Computed values

Task: estimate the DFT-HSE06 result for K3Na3As2 (space group Pn-3m).
Answer: computed min. direct gap 1.09 eV

Q: What does DFT-HSE06 give for Na<sub>2</sub>SO<sub>3</sub> (space group No. 147)?
A: The computed min. direct gap is 6.72 eV.

Q: What does DFT-HSE06 give for SrPbO<sub>2</sub> (space group No. 166)?
A: The computed min. direct gap is 2.57 eV, the calculated density is 7.78 g/cm^3 and the formation energy with respect to competing phases is 129 meV atom⁻¹.

Task: estimate the DFT-HSE06 result for TlCuRe<sub>2</sub>O<sub>8</sub> (space group No. 164).
Answer: computed min. direct gap 2.54 eV

Q: What does r²SCAN+rVV10 give for Rb2ThI6 (space group Fm-3m)?
A: The computed min. direct gap is 3.40 eV.

Task: estimate the HSE06+D3 result for Hg3Te2Cl2 (space group I213).
Answer: computed min. direct gap 2.86 eV, calculated density 7.79 g/cm^3 and formation energy with respect to competing phases -56 meV atom⁻¹
Experimentally, it has a smallest direct gap of 2.82 eV (295 K, absorption edge) and a density of 7.12 g/cm³ (powder).

Task: estimate the DFT-HSE06 result for Cs<sub>2</sub>HfF<sub>6</sub> (space group No. 164).
Answer: computed min. direct gap 9.37 eV, calculated density 5.01 g/cm^3 and formation energy with respect to competing phases -44 meV atom⁻¹

Q: What does DFT-HSE06 give for Ba<sub>2</sub>ThS<sub>6</sub> (space group No. 137)?
A: The computed min. direct gap is 2.33 eV.
Experimentally, it has a band gap of 2.46 eV (optical measurement).